DFT results

Q: What does WC give for LuAlB2O6 [R-3]?
A: The calculated Eg (direct) is 5.737 eV.

Task: estimate the r2SCAN result for rhombohedral Ga4AlAs5 [No. 160] (lattice parameters set to Ga4AlP5 values).
Answer: calculated Eg (direct) 1.883 eV
In experiments on Al0.2Ga0.8As (alloy, F-43m), the band gap is 1.76 eV (film, low temperature, -400 mV bias, photocurrent onset).

Task: estimate the DD-r2SCANH result for Sc4In3N7 [R3m] (-4.5% uniaxial strain along [0001]).
Answer: calculated Eg (direct) 2.729 eV

Task: estimate the GW (G0W0 from r2SCAN) result for orthorhombic CdHg2ZnTe4 [No. 25].
Answer: calculated Eg (direct) 0.709 eV

Task: estimate the DD-r2SCANH result for orthorhombic HfTi2GeO8 [No. 44] (lattice parameters set to HfSn2GeO8 values).
Answer: calculated Eg (direct) 3.258 eV

Q: What does r2SCAN give for tetragonal Cs2CaCl2I2 [No. 139] (uniaxial strain ε = -1.5% along [100])?
A: The calculated Eg (direct) is 4.947 eV.

Task: estimate the GLLB-SC result for RbK2TlBr4 [P2/m] (+3.6% biaxial strain in the (001) plane).
Answer: calculated Eg (direct) 6.530 eV

Q: What does r2SCAN+D4 give for orthorhombic In3GaP4 [No. 25]?
A: The calculated Eg (direct) is 1.240 eV.
Experimentally, In0.75Ga0.25P (P63mc) has a band gap of 1.6 eV (nanostructure, 10 K, photoluminescence assigned to band-to-band emission).

Task: estimate the PBEsol result for cubic Ba2AuSb [No. 225].
Answer: calculated Eg (direct) 0.853 eV

Q: What does DD-r2SCANH give for CsRb2ReO4 [I-4] (+2.4% biaxial strain in the (001) plane)?
A: The calculated Eg (direct) is 5.097 eV.

Task: estimate the TM result for tetragonal BeLi2Br4 [No. 121].
Answer: calculated Eg (direct) 5.393 eV

Task: estimate the HISS result for monoclinic AlB5Sb5As [No. 6].
Answer: calculated Eg (direct) 1.392 eV and hole effective mass (harmonic mean over directions) 0.228 m_e

Task: estimate the HSE06 result for orthorhombic AlB2N3 [No. 44] (external pressure of 2 GPa).
Answer: calculated Eg (direct) 4.792 eV

Task: estimate the HSE06 result for Ag2CO3 [P21/m] (at 2.5 GPa).
Answer: calculated Eg (direct) 2.776 eV

Task: estimate the TASK result for cubic Rb3GaH6 [No. 225].
Answer: calculated Eg (direct) 4.152 eV

Task: estimate the Hartree-Fock result for tetragonal cadmium tin arsenide (CdSnAs2) [No. 115] ((001)-plane biaxial strain: +2.4%, cell clamped out of plane).
Answer: calculated Eg (direct) 4.846 eV
In the lab, unstrained CdSnAs2 (chalcopyrite, I-42d) shows a band gap of 0.26 eV (0 K).

Task: estimate the HSE06 result for rhombohedral Lu2BiSbO6 [No. 146].
Answer: calculated Eg (direct) 4.184 eV

Task: estimate the HSE06 result for tetragonal Cs2CuAuBr6 [No. 139].
Answer: calculated Eg (direct) 1.454 eV

Q: What does r2SCAN give for orthorhombic silica (SiO2) [No. 33]?
A: The calculated Eg (direct) is 6.460 eV.
In the lab, SiO2 (P42/mnm) shows an optical gap of 8.75 eV (single crystal, 290 K, optical absorption threshold).

Task: estimate the BEEF-vdW result for cubic Rb3AsSe4 [No. 217].
Answer: calculated Eg (direct) 1.343 eV

Task: estimate the r2SCAN result for Mg2Hg2Se3Te [R3m] (-2% biaxial strain in the (11-20) plane).
Answer: calculated Eg (direct) 0.318 eV

Task: estimate the r2SCAN+D3(BJ) result for orthorhombic zinc monoarsenide (ZnAs) [No. 61] (uniaxial strain ε = -0.8% along [010]).
Answer: calculated Eg (direct) 1.085 eV

Task: estimate the rVV10 result for rhombohedral Cd5STe4 [No. 160] (under uniaxial strain of +1.6% in the [1-100] direction, other dimensions fixed) (remark: doubtful: the gap is so narrow that the bands may be crossed or inverted).
Answer: calculated Eg (direct) 0.060 eV

Q: What does HSE06 give for CdHg3S4 [I-42m]?
A: The calculated Eg (direct) is 0.816 eV.

Task: estimate the DSH result for cubic Ba2LaSbO6 [No. 225].
Answer: calculated Eg (direct) 7.125 eV

Task: estimate the HSE06 result for hexagonal magnesium boron nitride (Mg3BN3) [No. 176].
Answer: calculated Eg (direct) 3.807 eV

Q: What does GW (G0W0 from r2SCAN) give for monoclinic YSeO3F [No. 11] (under uniaxial strain of +1.5% in the [100] direction, other dimensions fixed)?
A: The calculated Eg (direct) is 6.847 eV.

Q: What does DSH give for monoclinic palladium selenate (PdSeO4) [No. 15] (lattice parameters set to PdSO4 values)?
A: The calculated Eg (direct) is 5.375 eV.

Q: What does HSE06 give for LiK3S2 [P-4m2]?
A: The calculated Eg (direct) is 3.495 eV.

Q: What does RS-DDH give for orthorhombic CN [No. 58] (under biaxial strain of +1.6% in the (010) plane)?
A: The calculated Eg (direct) is 5.872 eV.

Task: estimate the r2SCAN result for Be3CdS2Se2 [R3m] (on the lattice of Be3ZnS2Se2).
Answer: calculated Eg (direct) 2.134 eV

Q: What does LDA+SOC give for chalcopyrite silver thiogallate ((001)-plane biaxial strain: -4.5%, cell clamped out of plane)?
A: The calculated Eg (direct) is 1.143 eV.
As measured, unstrained AgGaS2 (I-42d) has a band gap of 2.75 eV (298 K).